Simulation summary

GePdPtSi (space group Pm, no. 6) by GGA-PBEsol => calculated density 10.84 g/cc, mean nearest-neighbor separation 2.461 Å, a-axis length 5.692 Å, b 3.571 Å, c-axis length 6.065 Å, conventional unit cell angle β 90.02 °
BiCl₁₂Cs₄Nb (space group R3̄m, no. 166) by r²SCAN => formation energy from the elements -1.85 eV per atom
La₄S₃Te₃ (space group R3m, no. 160) by HSE => theoretical Eg 1.40 eV
AsPd₅Tl (space group P4/mmm, no. 123), under uniaxial strain of +1% in the [100] direction by r²SCAN => c-axis length 7.103 Å, calculated density 11.59 g/cc, mean nearest-neighbor separation 2.602 Å, d_min(Pd–first shell) 2.491 Å, distance from Pd to its farthest first-shell neighbor 2.916 Å, mean transverse strain ε_trans -0.388 %; vs expt.: unstrained AsPd5Tl (P4/mmm): a = 4.001, c = 7.043 Å (powder XRD)
N₃NbTi₂ (space group C2/m, no. 12) by GGA-PBEsol => formation energy from the elements -1.71 eV per atom
GeS₃Sn₂ (space group P3̄m1, no. 164) by GGA-PBE => theoretical Eg 0.00 eV
BiNaO₆Sn₂ (space group P4mm, no. 99) by HSE => theoretical Eg 2.71 eV
O₈TiV₃ (space group Pmm2, no. 25) by r²SCAN (remark: doubtful: it includes the strain energy of another functional's geometry) => ΔE relative to the Immm configuration -7.468 meV/atom
6H-ZnSe (space group P63mc), +3% uniaxial strain along [1-100], other dimensions held by r²SCAN => theoretical Eg 1.79 eV; vs expt.: unstrained ZnSe (phase not stated): band gap = 2.8 eV (77 K)
Se₈SnTaW₂ (space group Pmm2, no. 25) by PBE+D3(BJ) => calculated density 8.260 g/cc, mean nearest-neighbor separation 2.570 Å, a-axis length 3.390 Å, b 12.49 Å, c-axis length 6.169 Å, mean distance d_avg of the 6 nearest atoms from the Sn site 2.729 Å
CuSbPCl (space group P3m1), -0.75% biaxial strain in the (0001) plane by LDA => theoretical minimum direct band gap 0.744 eV
O₃PbTa (space group Pm3̄m, no. 221), under 20 GPa pressure by CHGNet 0.3.0 (machine-learned potential) => cell volume per atom 12.4 Å^3/atom